DFT results

PBE+D3(BJ) run on WSTe in Pm, sheet, 1 layer finished: cleavage energy = 0.52 J/m²
DFT (PBEsol) run on CeTe in Fm-3m finished: volume = 30.3 Å³ per atom; vs expt.: volume = 31.95 Å³/atom (diffraction)
HSE06@PBE run on ReAg₂Cl₆ in R-3, sheet, 2 ML finished: largest spin moment on one atom = 2.147 μB
DFT (r2SCAN) run on HfZrTi₂O₈ in I-4 (remark: doubtful: it includes the strain energy of another functional's geometry) finished: formation energy = -3.58 eV per atom
DFT-LDA run on fluorite-type Al₂Cu finished: density of states within about 0.4 eV of the Fermi level = 0.280 states/eV per atom
DFT-LDA run on InF₃ in R-3c, Sn replacing In, 12.5% Sn doping (remark: doubtful: it relaxed to a cell whose proportions differ from the given one's by over 8%) finished: calculated widest gap near the Fermi level = 3.332 eV, calculated gap between filled and empty levels = 0.000 eV; vs expt.: undoped InF3 (R-3c): band gap = 8.2 eV
DFT (PBE) run on Ge₃Si₅ in Cm finished: lattice constant a = 13.07 Å, lattice constant b = 3.950 Å, lattice constant c = 6.823 Å, β of the conventional cell = 100.0 °
DFT (PBE) run on IrCo₂Ni in Pmmm, (1 1 0) facet, 8.4 Å thick (remark: not the ground state) finished: work function = 5.16 eV